PBEsol gives the Ca2TiO4 member of the Ruddlesden-Popper homologous series ((001) film at +2% biaxial strain, space group P42/ncm, the ideal Ruddlesden-Popper cell's axes a ≤ b) (remark: not checked against measurements) a lattice parameter a of 3.890 angstrom, a lattice parameter b of 3.890 angstrom, a lattice parameter c of 11.449 angstrom, a formula unit volume Vfu of 86.62 Å³ and a mean interoctahedral B–X–B bond angle of 169.3 °.
LDA predicts that layered h-Al0.75Sc0.25N (constrained flat) with 18.8 cat.% Zn and charge-compensating nitrogen vacancies (6.25% of N sites) (stress-free, one quasi-random Al27Sc12Zn9N45 cell) (remark: not checked against measurements) has a lattice parameter a of 3.413 angstrom and a lattice constant c of 4.231 angstrom.
LDA predicts that polar orthorhombic (Pca21) ZrO2 with N on 3.12% of the anion sites and compensating vacancies on 1.56% of the O sites ((111) film at +2% biaxial strain, Zr32O61N2 cell) (remark: not checked against measurements) has a lattice parameter a of 5.249 angstrom, a lattice constant b of 5.065 angstrom and a lattice constant c of 5.073 angstrom.
r2SCAN predicts that GeLiZn (space group No. 187) has a lattice parameter a of 4.230 angstrom and a lattice parameter c of 9.343 angstrom. Measurements on it find a = 4.277, c = 9.365 Å (diffraction).